Simulation summary

Crystal & Symmetry & Method & Result \\
\hline
CaCN2 & R-3m & a hybrid's calculation of manganese's light (HSE06 ΔSCF on r²SCAN+U's structure, scaled to measurement) & luminescence energy of divalent manganese 1.879 eV \\
BaMg11Al intermetallic & C2/m & DFT-r2SCAN & V/N 24.6 Å3/atom \\